MoTlOCl4 (No. 5)
functional: PBEsol+DMFT
largest lasting moment of a d shell in the paramagnet: 0.895 μB
largest instantaneous moment of a d shell: 1.715 μB

Ba2Bi2O5 (No. 46), -4.5% (001) biaxial strain
functional: SCAN
calculated smallest direct gap: 1.610 eV

Sc4ZrN (No. 15)
functional: r2SCAN meta-GGA
mean distance from the N site to its 6 nearest neighbours: 2.240 Å

Pr2HfN2S2 (No. 139)
functional: MACE-MPA-0 (machine-learned potential)
shear modulus (Hill average): 58.62 GPa
Young's modulus (Hill average): 148.6 GPa
elastic constant C11: 222.3 GPa
elastic constant C12: 78.23 GPa
elastic constant C13: 44.66 GPa
elastic constant C33: 186.6 GPa

LaCaPS (No. 166)
functional: PET-MAD-S 1.6 (machine-learned potential)
bulk modulus: 51 GPa

sodium bismuth sulfide (No. 141), +1% strain applied along the [110] axis
functional: DFT (PBEsol)
lattice constant a: 5.637 Å
lattice constant c: 11.61 Å
density: 5.333 g/cm³
mean distance to the nearest neighbour: 2.802 Å
shortest distance from S to its first shell of neighbours: 2.796 Å
longest distance from S to its first shell of neighbours: 3.008 Å

Cs2KSnOF5 (No. 107), -0.8% strain applied along the [110] axis
functional: HSE06 hybrid DFT
calculated band gap: 4.72 eV

CdGa2SiAs4 (I-42m)
functional: DFT (PBEsol)
volume: 23.4 Å³ per atom

Mn2Fe2Pd3 (No. 44), +4.5% shear deformation between [100] and [010]
functional: HSE06 hybrid DFT
density of states within about 0.2 eV of the Fermi level: 0.297 states/eV per atom
spin polarisation near the Fermi level: -30.88 %
largest spin moment on one atom: 3.872 μB

PbFBr, sheet
functional: PET-OMAD-S (machine-learned potential)
mean in-plane Young's modulus of the sheet: 43.86 N/m

C2Cl2FNS (P212121), +3.6% biaxial strain in the (001) plane
functional: PET-MAD-S 1.6+D3(BJ) (machine-learned potential)
volume: 20.7 Å³ per atom
lab value: unstrained C2Cl2FNS (P212121): volume 20.56 Å³/atom (193 K, diffraction)

LuNb2Al4 (No. 139)
functional: DFT (PBEsol)
density of states within about 0.2 eV of the Fermi level: 0.494 states/eV per atom

Ga2Al2BAs5 (Cm), Cm order with 58% unlike pairs
functional: DFT (PBEsol)
remark: doubtful: it relaxed to a cell whose proportions differ from the given one's by over 8%
volume: 20.9 Å³ per atom

KGa6 (No. 221)
functional: vdW-DF2
energy of formation: 0.01 eV per atom

silver tetrachloroaurate (No. 12)
functional: rev-vdW-DF2
volume: 25.8 Å³ per atom
lab value: AgAuCl4 (C2/c): volume 24.88 Å³/atom (diffraction)

TiMoCo3Pt3 (P-4m2)
functional: PET-OMat-S (machine-learned potential)
remark: without LO-TO splitting
top optical phonon: 242 cm⁻¹